DFT results

We ran PBEsol+SOC on UNi2In(110) (Fm-3m) (thickness t = 4.5 Å) and found that its net magnetic moment is 0.46 μB per atom.
We ran PBEsol on a neutral K vacancy (site 1 of 2) in K2NaSbCl6 (R3) (30-atom cell) and found that its computed widest gap near the Fermi level is 2.832 eV and its computed gap between filled and empty levels is 0.161 eV.
We ran rev-vdW-DF2 on BiSbSeTe2 (R3m) and found that its lattice constant a is 4.289 Å, its lattice constant c is 59.64 Å, its density is 6.973 g/cm³, its mean distance to the nearest neighbour is 3.008 Å and its mean spacing of the layers is 9.940 Å.
We ran r2SCANh on orthorhombic SiS2 and found that its computed widest gap near the Fermi level is 3.807 eV and its computed gap between filled and empty levels is 3.807 eV.
When La3Co3Ni3As5P (P1) (middle dopant pair) is calculated with r2SCAN (remark: doubtful: the reference from which the result counts may be unsound), the interaction energy of the pair (negative for attraction) is 0.164 eV.
When NaLi2CrO4(100) (I-42m) (thickness t = 5.0 Å) is calculated with HISS, the computed band gap is 3.75 eV.
We ran PET-OMat-S+D3(BJ) (machine-learned potential) on Ga4Se3S (Cm) and found that its formation energy is -0.59 eV per atom.
When PbO (Fm-3m) is calculated with SCAN, the volume is 17.7 Å³ per atom. Measurements on PbO (P4/nmm) find a volume of 19.64 Å³/atom (diffraction).
We ran r2SCAN on a substitutional P impurity at the N site (P(N)) in Ni3N (P6322) (16.7% P doping) and found that its density of states within about 0.4 eV of the Fermi level is 0.640 states/eV per atom.
We ran r2SCAN+rVV10 on a neutral Rh vacancy (V(Rh)) (site 5 of 5) in CrFeRh14 (P4/mmm) (32 atoms per supercell, pure elements as reference) (remark: doubtful: it includes the strain energy of another functional's geometry) and found that its formation energy is 2.25 eV.
We ran r2SCAN+D3(BJ) on Y2OI2 (C2/m) and found that its volume is 29.1 Å³ per atom.
When W5S7Se3 (Cm) is calculated with r2SCAN+D3(BJ), the formation energy is -0.88 eV per atom.
We ran r2SCAN+SOC on the (100) surface of Sc4SbTe3 (I4/mmm) (5.8 Å film) and found that its work function is 3.65 eV.
When neutral antisite In on the Sb sublattice (In(Sb)) (site 2 of 4) in Au4In3SnSb4 (Cm) (36 atoms per supercell, pure elements as reference) is calculated with BEEF-vdW (remark: doubtful: it includes the strain energy of another functional's geometry), the formation energy is -0.63 eV.
We ran r2SCAN on ZrTiIr2Co2Zn2 (P-4m2) and found that its lattice constant a is 4.272 Å and its lattice constant c is 6.095 Å.
We ran PBEsol on a substitutional W impurity at the Zr site (W(Zr)) (site 2 of 2) in Hf4Zr3N8 (C2/m) (1/6 substitution) and found that its density of states within about 0.4 eV of the Fermi level is 0.239 states/eV per atom.
When Ta4RuRh3Ga2Al2 (Imm2) is calculated with HSE06, the computed band gap is 0.00 eV.
When FePd8Cu2 (C2/m) is calculated with N12, the net magnetic moment is 0.45 μB per atom.
When LiPoO2Br(001) (P21/m) (thickness t = 7.2 Å) is calculated with r2SCAN+D3(BJ)-ATM, the ionization potential is 5.99 eV.
We ran PBEsol+DMFT on Ni5Al(010) (Pmmn) (thickness t = 11.1 Å) and found that its computed band gap is 0.00 eV.
We ran PBEsol on a substitutional Li impurity at the Pd site (Li(Pd)) (site 1 of 3) in Sr2Pd4ZnP3 (C222) (1/12 substitution) and found that its density of states within about 0.4 eV of the Fermi level is 0.443 states/eV per atom.
When a substitutional Ge impurity at the Al site (Ge(Al)) (site 2 of 2) in Al2B3As3Sb2 (C2) (1/10 substitution) is calculated with LDA, the density of states within about 0.4 eV of the Fermi level is 0.197 states/eV per atom.
When Ra2MgF6(100) (I4/mmm) (thickness t = 8.2 Å) is calculated with HSE06, the computed band gap is 7.27 eV.
When the (10-10) surface of Ca3RhIn3Ge2 (P-62m) (19.0 Å film) is calculated with SOGGA, the work function is 3.14 eV.
When CsHO(100) (Pnma) (thickness t = 8.8 Å) is calculated with HISS (remark: doubtful: it includes the strain energy of another functional's geometry), the surface energy is 0.20 J/m².
When Bi substituting for Ti (site 2 of 2) in TiAl3 (I4/mmm) (25% Bi) is calculated with LAK, the density of states within about 0.4 eV of the Fermi level is 0.332 states/eV per atom.
We ran r2SCAN on Na2PdSe2(100) (Cmc21) (thickness t = 7.4 Å) and found that its surface energy is 0.92 J/m².
When a neutral Mn vacancy (V(Mn)) in MnCl2Br2 (P-1) (30-atom simulation cell) is calculated with GAM, the net spin moment of the cell is 15 μB and the largest spin moment on one atom is 3.430 μB.
We ran r2SCAN+rVV10 on the (100) surface of Mg2HgZn2Te5 (Imm2) (8.9 Å film) and found that its ionization potential is 5.61 eV.
We ran MACE-MPA-0 (machine-learned potential) on the (010) surface of WMoGeSi3 (Cmcm) (11.9 Å film) and found that its surface energy is 1.95 J/m².
We ran r2SCAN on the (110) surface of half-Heusler ErAuSn (F-43m) (4.7 Å film) and found that its work function is 3.74 eV.
When a neutral Ga vacancy (V(Ga)) in Cu4GaGe (C2/m) (24-atom simulation cell) is calculated with HSE06, the density of states within about 0.4 eV of the Fermi level is 0.231 states/eV per atom.